* MgScIr4Ga2 in #123: HSE06 D(E) averaged from about 0.4 eV below to about 0.4 eV above EF 0.159 states/eV per atom
* Mg4Pd5Bi4 in R3m: optB86b-vdW (remark: doubtful: it includes the strain energy of another functional's geometry) E_form -0.46 eV/atom
* CrIr5 in #65, (0 1 0)-oriented surface, thickness t = 22.7 Å: GGA-PBEsol D(E) averaged from about 0.2 eV below to about 0.2 eV above EF 0.903 states/eV per atom, near-EF spin polarization 17.13 %, maximum local spin moment 1.115 μB
* La2Rh4AuAs3 in #115: r²SCAN lattice parameter along the a axis 4.235 Å, lattice parameter c 10.54 Å
* ZrNb2MoS8 in #156, neutral S monovacancy (site 6 of 8), calculated in a cell of 36 atoms: rVV10 total spin moment per cell 1.562 μB, maximum local spin moment 0.353 μB
* ScAlO3 perovskite in #62, Sr at the Sc position, site fraction 1/8: DSH total spin moment per cell 1 μB, maximum local spin moment 0.332 μB
* GaAl5P6 in #146, neutral P monovacancy (site 2 of 4), calculated in a cell of 48 atoms: r²SCAN total spin moment per cell 1 μB, maximum local spin moment 0.193 μB
* ordered Ge0.8Si0.2 in #12, (1 0 0)-oriented surface, 5.7 Å film with H-terminated surfaces: r²SCAN electron affinity (EA) 3.10 eV
* Ru3P2 in #164, neutral P monovacancy, calculated in a cell of 30 atoms: GGA-PBEsol D(E) averaged from about 0.4 eV below to about 0.4 eV above EF 0.651 states/eV per atom
* In3AsSb2 in #36, (1 0 0)-oriented surface, thickness t = 8.7 Å: r²SCAN D(E) averaged from about 0.2 eV below to about 0.2 eV above EF 0.278 states/eV per atom
* keatite (SiO2) in P43212, Cr substituting for Si (site 1 of 2), 1 in 12: GGA-PBEsol total spin moment per cell 2 μB, maximum local spin moment 1.517 μB
* ZnCrAlS4 in #74, Pb at the Al position, site fraction 1/4: r²SCAN (remark: doubtful: the moment doesn't fit the electron count, so bands are partly filled on this k-mesh) total spin moment per cell 11.11 μB, maximum local spin moment 2.825 μB
* Mn2Ga5 in #127, (1 0 0)-oriented surface, thickness t = 4.3 Å: HISS magnetization M 1.22 Bohr magnetons per atom
* Ba2ZnSi3 in #69, Cu at the Zn position, site fraction 1/4: LDA (remark: doubtful: it includes the strain energy of another functional's geometry) substitutional energy -0.02 eV
* Zr6TiC7 in #12: N12 D(E) averaged from about 0.4 eV below to about 0.4 eV above EF 0.175 states/eV per atom
* TiPt4Pd3Si8 in #6, neutral Si-on-Pt antisite defect (site 4 of 4), 32-atom host supercell, chemical potentials taken from the elemental phases: optPBE-vdW (remark: doubtful: it includes the strain energy of another functional's geometry) E_form 2.84 eV
* zinc-blende MnTe: GGA-PBEsol bulk elastic modulus 36 GPa [measured: MnTe (F-43m): bulk modulus 37 GPa (film, from Brillouin-scattering elastic constants)]
* Sc4As3Te in #65, Mo at the Sc position (next to 5 As and 1 Te), site fraction 1/16: r²SCAN substitutional energy 4.12 eV
* Ba2PoMnO6 in #225, (1 1 0)-oriented surface, thickness t = 5.8 Å: r²SCAN (remark: not the ground state) mean distance to the closest neighbouring atom 2.024 Å, film thickness t from the outermost nuclear positions 5.142 Å, minimum distance between any two atoms 1.685 Å
* TiW in #59, neutral W monovacancy (next to 8 Ti and 6 W), 32-atom host supercell, Ti-rich regime: r²SCAN E_form 4.86 eV
* SrBi2Al2O7 in #155, Ge at the Al position, site fraction 1/8: M05-2X computed widest DOS gap near the Fermi level EF 4.485 eV, total spin moment per cell 1 μB, maximum local spin moment 0.091 μB
* LaSF in #187, (11-20)-oriented surface, thickness t = 12.3 Å: vdW-DF-cx electron affinity (EA) 3.37 eV
* NdCo2P2 in #139, (1 0 1)-oriented surface, thickness t = 7.1 Å: GGA-PBEsol magnetization M 0.67 Bohr magnetons per atom
* Sr2YAsO6 in #148, neutral O monovacancy, 30-atom host supercell, chemical potentials taken from the elemental phases: r²SCAN E_form 4.70 eV